HSE06 predicts that orthorhombic Mg2ZnCdHf2O8 (Imm2, orthorhombic) (lattice parameters set to Mg2ZnCdPt2O8 values) has a min. optical phonon freq. at Γ (imag. as negative) of 73.11 1/cm.

LDA gives K2Ag2ZrS4 (C222) (remark: doubtful) a direction-averaged hole mass mh (harmonic mean) of 0.817 m0.

PBEsol predicts that triclinic ordered Si1.75Ge1.25P4 (P1, triclinic) (remark: doubtful) has an ε(0) of 20.9.

MACE-MPA-0 (machine-learned potential) gives rhombohedral ordered Ge0.75Si0.25 (R3m, rhombohedral) a V/N of 22.5 Å^3/atom.

MACE-MPA-0 (machine-learned potential) predicts that hexagonal Ti6InBi (P-6m2, hexagonal) (remark: without LO-TO splitting) has a highest optical phonon frequency at Γ of 194 1/cm.

WC predicts that KHI2 (R-3m) has a V/N of 45.8 Å^3/atom.

vdW-DF3-opt2 predicts that A15 V3Au (Pm-3n) has a V/N of 14.1 Å^3/atom. Measurements on V3Au (Pm-3m) find a volume of 15.57 Å³/atom (diffraction).

PBEsol gives trigonal RbLiSnCl6 (P312, trigonal) a V/N of 29.5 Å^3/atom.

PBEsol gives monoclinic Ba4ZnBi5 (C2/m, monoclinic) a V/N of 36.2 Å^3/atom.

PET-OMat-S (machine-learned potential) predicts that trigonal In2Al4N5P (P3m1, trigonal) (remark: without LO-TO splitting) has a highest optical phonon frequency at Γ of 766 1/cm.

r²SCAN+D4 gives rhombohedral Zn2Cd3S3Se2 (R3m, rhombohedral) (remark: doubtful: it includes the strain energy of another functional's geometry) a formation energy of -0.82 eV atom⁻¹.

PBEsol gives rhombohedral MgWCl6 (R-3, rhombohedral) (remark: without LO-TO splitting) a highest optical phonon frequency at Γ of 360 1/cm.

HSE06 predicts that triclinic Ca2As3PN8 (P1, triclinic) has a theoretical Eg of 3.94 eV.

HSE06 gives rhombohedral GaAlAsSb (R3m, rhombohedral) a theoretical Eg of 0.42 eV.

r²SCAN+rVV10 gives Ti2AlN (R-3m) a basal-plane resistivity scaling figure of merit (ρ0λ) of 14.93 10⁻¹⁶ Ω m², a ρ0λ along c of 14.83 10⁻¹⁶ Ω m² and a relative energy E_rel (reference: P63/mmc structure) of 68.34 meV per atom.

PET-OMat-S (machine-learned potential) gives Ga2Al2AsP3 (P3m1) (remark: without LO-TO splitting) a highest optical phonon frequency at Γ of 425 1/cm.